{"compound": "V₂Cl", "space_group": "C222, no. 21", "method": "PBE", "E_form [eV atom⁻¹]": -0.16}
{"compound": "Li4MgBi3", "space_group": "I4/mmm", "method": "PBE", "V/N [Å³ per atom]": 23.2}
{"compound": "TaSnS₂Se₂", "space_group": "Pm, no. 6", "system": "2D form, 2 layers thick", "method": "PBE+D3(BJ)", "mean nearest-neighbor separation [Å]": 2.530, "vertical height h between the lowest and highest atoms [Å]": 8.989, "average spacing between adjacent layers [Å]": 5.840}
{"compound": "LiMg₂Pt", "space_group": "Fm-3m, no. 225", "system": "neutral V_{Pt} center, 32-atom host supercell, chemical potentials taken from the elemental phases", "method": "r²SCAN+rVV10", "remark": "doubtful: it includes the strain energy of another functional's geometry", "defect formation energy [eV]": 3.05}
{"compound": "NiZnGa4", "space_group": "C2/m", "method": "PET-OMat-S (machine-learned potential)", "bulk modulus K [GPa]": 71}
{"compound": "InBP2", "space_group": "R3m", "system": "(11-20) surface, 7.3 Å film", "method": "PBEsol", "E_surf [J/m^2]": 0.25}
{"compound": "TaMoN₂(10-10) slab", "space_group": "P-3m1, no. 164", "system": "thickness t = 7.5 Å", "method": "PBE", "E_surf [J/m^2]": 2.01}
{"compound": "Co₃Pd(100) slab", "space_group": "Imm2, no. 44", "system": "thickness t = 7.7 Å", "method": "SevenNet-l3i5 (machine-learned potential)", "E_surf [J/m^2]": 2.13}
{"compound": "InSb", "system": "(110) film, about 9 Å thick, with As for the outermost Sb", "method": "r²SCAN+rVV10", "electron affinity χ [eV]": 4.05}
{"compound": "TaW₂Si₆(100) slab", "space_group": "C2/m, no. 12", "system": "thickness t = 11.9 Å", "method": "r2SCAN", "E_surf [J/m^2]": 2.42}
{"compound": "InGaScN₃", "space_group": "P2₁, no. 4", "method": "LDA", "density ρ [g/cc]": 5.684, "mean nearest-neighbor separation [Å]": 1.991, "a [Å]": 5.862, "b-axis length [Å]": 5.312, "c [Å]": 5.874, "cell angle beta (conventional cell) [degrees]": 119.9}
{"compound": "Mn₃S₂Se(010) slab", "space_group": "Immm, no. 71", "system": "thickness t = 9.8 Å", "method": "LDA", "mean nearest-neighbor separation [Å]": 2.382, "z_max − z_min of the slab's atomic positions [Å]": 7.838, "shortest nearest-neighbor distance [Å]": 2.335}
{"compound": "bromargyrite (AgBr)", "experiment": "band gap 2.8 eV", "method": "PBE+D3", "calculated largest energy gap near the Fermi level [eV]": 0.886, "calculated energy of the lowest unoccupied state relative to the highest occupied state [eV]": 0.886}
{"compound": "delafossite CuGaO₂(11-20) slab", "system": "thickness t = 4.5 Å", "experiment": "bulk CuGaO2 (Pna21): band gap 1.47 eV (powder, diffuse reflectance absorption edge)", "method": "PBEsol", "calculated minimum direct energy gap [eV]": 0.663}
{"compound": "Fe", "system": "(110) film, about 10 Å thick, with Co for the outermost Fe", "method": "PBEsol", "calculated E_gap [eV]": 0.00}
{"compound": "CaAg(001) slab", "space_group": "Cmcm, no. 63", "system": "thickness t = 4.6 Å", "method": "LDA", "density of electronic states g(E) within roughly 0.2 eV on either side of the Fermi level [states/eV per atom]": 0.369}